Calculated properties

Sr8H8Br7Cl (P4mm), well-separated dopants by PBE => pair interaction energy E_int (negative values indicate attraction) -0.005 eV
manganese telluride, (110)-oriented film, thickness ~10 Å, Zn replacing the outermost Mn atoms by PBEsol => nearest-neighbor distance averaged over all atoms 2.756 Å, height difference Δz between the highest and lowest atoms 7.962 Å, first-neighbor distance from a substitutional site to the film's host atoms 2.769 Å
ζ-niobium pentoxide by PBE => unit-cell edge length a 12.88 Å, b 4.945 Å, lattice parameter c 5.641 Å [experiment: a = 12.73 Å (crystal structure determination, on the paper's own axes)]
Sb2SeTe2, P substituting for Se in a sheet, 14.3% P by PBE => height difference Δz between the highest and lowest atoms 7.339 Å, average bond length at the dopant site (3 nearest neighbors) 2.651 Å, areal strain based on area per atom -0.848 %
(100)-oriented CsCNS surface (Pnma), 4.1 Å thick film by r2SCAN => electron affinity (EA) 1.1 eV
Ga3Al2NP4 (R3m), S-on-P substitution (site 3 of 4), 6.25% S-doped by PBEsol (remark: doubtful) => M_tot per cell 0.300 μB, largest on-site spin moment 0.023 μB
LiCl (P63mc), (10-10) surface, 13.6 Å film by HSE06 => ionisation energy 8.5 eV
hexagonal lanthanum oxide, +1.5% biaxial strain in the (0001) plane by PBEsol => unit-cell edge length a 3.963 Å, lattice parameter c 5.937 Å [experiment: unstrained La2O3 (P-3m1): a = 3.93, c = 6.12 Å (powder X-ray diffraction)]
RuSbAs (Pmn2_1), Ge-on-As substitution, ε_biaxial = -1%, strain plane (010) in the ordered-cell basis, doping level 1/8 by PBE => unit-cell edge length a 3.092 Å, b 6.531 Å, lattice parameter c 5.693 Å, average bond length at the dopant site (4 nearest neighbors) 2.559 Å, ΔV/V (per-atom volumes) 0.053 %
Ta6SnPb (Pm-3) by LAK (remark: doubtful: the average over energy may be far from the value at the Fermi level itself, and can even change the other way) => density of states within about 0.4 eV of the Fermi energy 0.778 states/eV per atom
ScAlN2 (P4/mmm), (110) surface, 4.3 Å film by PBEsol => calculated E_g^dir 1.086 eV
(110)-oriented molybdenum surface (Im-3m), 4.5 Å thick film by PET-OMat-S (machine-learned potential) => surface energy σ 2.6 J/m^2 [experiment: Mo (Im-3m): mean surface energy = 2.6 J/m²]
TiNbO4 (Cmmm), (100) surface, 9.9 Å film by LDA => work function 5.3 eV
(001)-oriented TiMoSi4 surface (P2/c), 11.8 Å thick film by r2SCAN => work function 4.8 eV
Cd6S5Se (Cm) by MACE-MPA-0 (machine-learned potential) => formation energy from the elements -0.6 eV/atom
AsSbCl3I3 (P3), sheet, 1 layer by r2SCAN+D3(BJ) => energy of cleavage 0.1 J/m^2